Formula & Space group & System & Method & Remark & Calculated minimum vertical band gap [eV] & measured \\
\hline
diniobium pentoxide & #55 & - & HSE06@PBE & - & 4.431 & Nb2O5 (orthorhombic, Pbam): band gap = 3.5 eV \\
Ba2ZnBiSb & Ima2 & +2.4% biaxial strain in the (100) plane & PBE0@PBE & - & 1.568 & - \\
Cd$_{2}$HfSnO$_{6}$ & #146 & - & mBJ & - & 3.344 & - \\
WSTe & #160 & - & rev-vdW-DF2 & - & 1.543 & - \\
arsenic sulfoiodide & #62 & - & rev-vdW-DF2 & - & 1.487 & - \\
sodium metaniobate & #160 & +2.4% biaxial strain parallel to (0001), zero out-of-plane strain & GW (G₀W₀@PBEsol) & - & 5.223 & unstrained NaNbO3 (Pbcm): smallest direct gap = 4.45 eV (295 K, spectroscopic ellipsometry) \\
silicon(IV) oxide & #56 & +2% biaxial strain parallel to (100) & HSE06@PBE & - & 7.409 & unstrained SiO2 (P42/mnm): optical gap = 8.75 eV (single crystal, 290 K, optical absorption threshold) \\
SrNb2O6 & P4/mmm & - & PBEsol & - & 2.084 & SrNb2O6 (P21/c): band gap = 4.18 eV (powder, UV-vis diffuse reflectance absorption edge) \\
Zr2Br3Cl5 & P1 & +2% biaxial strain in the (001) plane, other dimensions held & LDA & - & 3.024 & - \\
Hg4GaVO8 & F222 & +5.4% shear strain between [001] and [010] & vdW-DF-C09 & - & 0.865 & - \\
cubic thorium(IV) oxide & - & -1% biaxial strain parallel to (001) & r2SCAN & - & 4.999 & unstrained ThO2 (Fm-3m): optical gap = 6.0 eV (approximate value) \\
SnSi11 & Cm & on the lattice of GeSi11 & RPBE & doubtful: the gap is so narrow that the bands may be crossed or inverted & 0.341 & - \\
Pb$_{3}$ZrTi$_{2}$O$_{9}$ & #164 & - & HSE06 & - & 3.509 & - \\
Pb$_{2}$SnI$_{6}$ & #164 & - & HSE06@PBE & - & 2.516 & - \\
tripotassium bismuthide & #194 & - & LDA & doubtful: the gap is so narrow that the bands may be crossed or inverted & 0.152 & - \\
SnGe$_{5}$Se$_{2}$Te$_{4}$ & #8 & +1% strain applied along the [001] axis & HSE06@PBE & - & 0.925 & - \\
2H-SiC & P63mc & +1% biaxial strain in the (0001) plane & GW (G₀W₀@PBE) & - & 4.813 & unstrained SiC (3C, F-43m): smallest direct gap = 6.0 eV (298 K) \\
Sc$_{2}$InAlN$_{4}$ & #12 & +2.4% strain applied along the [100] axis & PBEsol & - & 1.698 & - \\
anatase-type zirconium(IV) oxide & - & -1% strain applied along the [001] axis & HSE06@PBE & - & 6.084 & unstrained ZrO2 (monoclinic, P21/c): smallest direct gap = 5.3 eV (electron energy loss spectroscopy) \\
Al$_{4}$TeSe$_{2}$S & #156 & - & PBE+D3 & - & 1.296 & - \\
Mg3CdZn4Te8 & Pm & - & HSE06@PBE & - & 2.013 & - \\
Ge$_{3}$Si$_{3}$N$_{8}$ & #5 & +0.5% strain applied along the [100] axis & PBE & - & 2.824 & - \\
GaAlSb$_{2}$ & #156 & - & PBEsol & - & 0.145 & - \\
MgCdSnO$_{3}$ & #156 & - & HSE06@PBE & - & 1.185 & - \\